First-principles data

crystal	space group	case	method	remark	result	experimental value
HfSiO4 (hafnium(IV) silicate)	Cmmm, #65	-	GLLB-SC	-	theoretical lowest direct bandgap 4.541 eV	-
AlBNAs	P-6m2, #187	+1% biaxial strain in the (0001) plane	LDA (VWN)	doubtful	orientationally averaged effective hole mass (harmonic average) 1.002 m_0	-
Ir	Im-3m	-	PBEsol	-	volume 14.6 Å³ per atom	Ir (Fm-3m): volume = 14.15 Å³/atom (diffraction)
Ga2InP2As	Imm2	-	PBEsol	-	formation enthalpy -0.30 eV/atom	-
Nb2Ta3Ru3	R-3m	at 6 GPa	PW91	-	DOS near EF (about ±0.2 eV) 0.973 states/eV per atom	-
NaMn7O7F	P3m1, #156	-	PBE	not the ground state	a 3.454 angstrom; unit-cell parameter c 21.84 angstrom; density 3.962 g/cc; avg. NN distance rNN 2.078 angstrom; minimum first-shell coordination distance d_min of Mn 2.052 angstrom; maximum first-shell bond length around manganese 2.135 angstrom	-
Sr2CuCl4I2	I4/mmm	at 3 GPa	PBE	-	theoretical E_gap 0.00 eV	-
Co2FeMg intermetallic	P4/mmm, #123	-	EAM (force field)	doubtful: it relaxed to a cell whose proportions differ from the given one's by over 8%	volume 14.0 Å³ per atom	-
strontium hafnium tin oxide (Sr2HfSnO6)	C2/m, #12	+1% biaxial strain in the (001) plane	PBE	-	strain-induced change in total energy 2.296 meV/atom; average of the two in-plane principal stresses (tension taken as positive) 2.646 GPa	-
ordered Nb0.5Ta0.5Ge	P4/mmm, #123	-	PBE	-	DOS near EF (about ±0.2 eV) 0.702 states/eV per atom; Fermi velocity averaged over the Fermi surface 4.945 10⁵ m/s; G_VRH 57.52 GPa; Young's modulus (Voigt–Reuss–Hill average) 152.7 GPa; elastic stiffness constant C11 224.8 GPa; elastic stiffness constant C12 175.0 GPa	-
bismuth tantalum bromide (BiTaBr8)	P2/m, #10	-	optB88-vdW	doubtful	effective mass of electrons 0.58 m_0	-
Zr3Si3N8	P-6	-	PET-OMat-S+D3(BJ) (machine-learned potential)	-	formation enthalpy -1.21 eV/atom	-
scheelite-type sodium rhenate(VII)	-	on the lattice of AgReO4	PBE	-	G_VRH 7.50 GPa; Young's modulus (Voigt–Reuss–Hill average) 20.20 GPa; elastic stiffness constant C11 38.30 GPa; elastic stiffness constant C12 3.11 GPa; elastic stiffness constant C13 20.42 GPa	-
bismuth antimonide (Bi2Sb)	C2/m, #12	+2% uniaxial strain along [001]	PBEsol	-	a 7.927 angstrom; lattice parameter b 4.439 angstrom; unit-cell parameter c 11.24 angstrom; density 9.072 g/cc; avg. NN distance rNN 3.007 angstrom; minimum first-shell coordination distance d_min of Sb 2.988 angstrom	unstrained Bi2Sb (R-3m): density = 8.886 g/cm³ (287.15 K, specific gravity of Bi-Sb alloy)
ordered Ga0.5Al0.5N	Pmn21, #31	-	PET-MAD-S 1.6 (machine-learned potential)	-	elastic-constant Debye temperature TD 744.7 K	-
indium gallium oxide (InGaO3)	R32, #155	-	PBE	-	a 5.345 angstrom; unit-cell parameter c 14.12 angstrom; density 6.631 g/cc; avg. NN distance rNN 2.057 angstrom; minimum first-shell coordination distance d_min of Ga 2.007 angstrom; maximum first-shell bond length around gallium 2.103 angstrom	-
ordered Hf0.5Zr0.5C	R-3m, #166	+1% biaxial strain in the (0001) plane	PET-MAD-S 1.6 (machine-learned potential)	-	wavenumber of the lowest-lying optical phonon at the Brillouin zone centre (negative if imaginary) 135.7 cm^-1	-
Al2WHfN4	P3m1	-	r2SCAN	-	volume 9.8 Å³ per atom	-
SiO2 (silicon(IV) oxide)	P6322, #182	+1.2% biaxial strain in the (0001) plane	SevenNet-0+D3(BJ) (machine-learned potential)	-	volume 16.0 Å³ per atom	unstrained SiO2 (P3221): volume = 13.03 Å³/atom (diffraction)
Hf3ZrCN3	R3m	-1% uniaxial strain along [0001]	PET-OMat-S (machine-learned potential)	-	strain-induced change in total energy 1.201 meV/atom; σ (uniaxial, tension positive) -3.185 GPa	-
GeSi5	C2/m, #12	-	PET-OMat-S (machine-learned potential)	-	volume 20.9 Å³ per atom	-
MoSSe	P-3m1, #164	P-3m1 order with 10% unlike pairs	GFN1-xTB (tight binding)	doubtful: it relaxed to a cell whose proportions differ from the given one's by over 8%	ΔE relative to the P-6m2 ordered structure (30% unlike pairs) 24.99 meV/atom	-
MoRu2Al intermetallic	Fm-3m, #225	at 9 GPa	PET-OMat-S (machine-learned potential)	-	volume 13.8 Å³ per atom	-
Nb2Si4C5	R-3m, #166	-	optB88-vdW	doubtful: it includes the strain energy of another functional's geometry	formation enthalpy -0.08 eV/atom	-
strontium lead hafnium oxide (SrPbHf2O6)	P4/mmm, #123	-	PBE	-	formation enthalpy -2.94 eV/atom	-
NbC (columbium carbide)	Fm-3m, #225	on the lattice of HfC	PET-OMAD-S (machine-learned potential)	-	bulk modulus B0 191 GPa	unstrained NbC (Fm-3m): bulk modulus = 296 GPa
SnSi5C6	P3m1, #156	-1.5% biaxial strain in the (10-10) plane	r2SCAN	-	theoretical lowest direct bandgap 2.896 eV	-
nisbite (nickel diantimonide)	-	-	PBEsol	-	volume 21.5 Å³ per atom	volume = 20.95 Å³/atom (diffraction)
Pt3Ga2Sn2 intermetallic	Cm, #8	-	PBE	-	density 11.63 g/cc; avg. NN distance rNN 2.632 angstrom; a 12.44 angstrom; lattice parameter b 4.070 angstrom; unit-cell parameter c 5.504 angstrom; lattice parameter β (conventional cell) 99.71 degrees	-
rutile germanium(IV) oxide	-	+1.5% biaxial strain in the (110) plane	PBE	-	a 4.513 angstrom; unit-cell parameter c 2.950 angstrom; density 5.784 g/cc; avg. NN distance rNN 1.918 angstrom; minimum first-shell coordination distance d_min of O 1.911 angstrom; maximum first-shell bond length around oxygen 1.985 angstrom	unstrained GeO2 (tetragonal, P42/mnm): a = 4.4, c = 2.9 Å; unstrained GeO2 (α, tetragonal, P42/mnm): density = 6.239 g/cm³ (293 K)
MgSiCSe	R3m, #160	-	LDA	-	formation enthalpy 0.19 eV/atom	-
GeSe (germanium(II) selenide)	-	nanosheet	PBEsol	-	theoretical E_gap 0.88 eV	-